Simulation summary

When AlB2-type TaB2 in P6/mmm is calculated with GGA-PBE, the bulk modulus is 305 GPa. Experimentally, it has a bulk modulus of 336.3 GPa (AlB2-type hexagonal, powder, equation of state from high-pressure X-ray diffraction). We ran GLLB-SC on high quartz (silica) ((0001) in-plane biaxial strain of +2%, no out-of-plane cell relaxation) and found that its calculated band gap is 9.29 eV. In the lab, unstrained SiO2 (hexagonal, P3121) shows a band gap of 8.9 eV (direct). When PtPdNi2Si4 in Pm ((010) in-plane biaxial strain of +2%, no out-of-plane cell relaxation) is calculated with LDA, the mean distance to the nearest neighbour is 2.335 Å, the shortest distance from Pd to its first shell of neighbours is 2.435 Å and the longest distance from Pd to its first shell of neighbours is 2.890 Å. We ran r²SCAN on Nb in Im-3m and found that its density of states within about 0.2 eV of the Fermi level is 1.462 states/eV per atom, its mean Fermi velocity is 5.797 10⁵ m/s, its Drude plasma energy (mean over directions) is 9.256 eV and its resistivity times mean free path, ρλ (mean over directions) is 3.986 10⁻¹⁶ Ω m². When it is measured, the plasma energy is 7.91 eV (from infrared Drude fit, optical) and the product of resistivity and mean free path is 3.72 10⁻¹⁶ Ω m² (the material constant of Mayadas et al.). We ran GGA-PBEsol on a nanosheet of nickel chloride (biaxial strain ε∥ = -1.2%) and found that its lowest optical phonon at the zone centre (negative if imaginary) is 175.4 cm⁻¹. We ran GGA-PBE on SrZrPt4 in F-43m (biaxial ε∥ = -0.75%, (110) plane) and found that its density of states within about 0.2 eV of the Fermi level is 0.457 states/eV per atom. When PbSnSeTe in P4/mmm (-3% biaxial strain in the (001) plane, other dimensions held) is calculated with GGA-PBE, the energy relative to the unstrained cell is 23.99 meV/atom and the mean in-plane stress, positive in tension is -4.344 GPa. We ran r²SCAN on In2Al2As3P in Pmm2 and found that its density is 4.510 g/cm³ and its mean distance to the nearest neighbour is 2.474 Å. We ran PBE+D3 on AuCu3-type lanthanum tristannide and found that its longitudinal speed of sound in a polycrystal is 3.580 km/s, its transverse speed of sound in a polycrystal is 1.940 km/s and its elastic Debye temperature is 212.8 K. In the lab, it shows a Debye temperature of 205 K (calorimetric, experimental value quoted from Bucher et al.). We ran GGA-PBE on ordered AlAs0.5Sb0.5 in R3m (biaxial ε∥ = +1%, (11-20) plane) and found that its lowest optical phonon at the zone centre (negative if imaginary) is 60.93 cm⁻¹. When PdNiAg2 in Pmmm (-0.8% biaxial strain in the (010) plane) is calculated with SevenNet-l3i5 (machine-learned potential), the energy relative to the unstrained cell is 0.943 meV/atom and the mean in-plane stress, positive in tension is -1.221 GPa. We ran GGA-PBEsol on M'-type yttrium tantalate (+2% axial strain along [001] at fixed cross-section) and found that its mean distance to the nearest neighbour is 1.987 Å, its shortest distance from Y to its first shell of neighbours is 2.302 Å and its longest distance from Y to its first shell of neighbours is 2.508 Å. When LiBSiO4 in I-4 is calculated with LDA, the calculated band gap is 6.45 eV. When Nb2HfN3 in C2/m is calculated with PET-MAD-S 1.6 (machine-learned potential), the lowest optical phonon at the zone centre (negative if imaginary) is -130.6 cm⁻¹. We ran GGA-PBE on ordered Mg0.5Zn0.5O in P3m1 and found that its volume is 12.3 Å³ per atom. We ran LDA on ordered In0.5Ga0.5Te in P3m1 and found that its calculated band gap is 0.00 eV.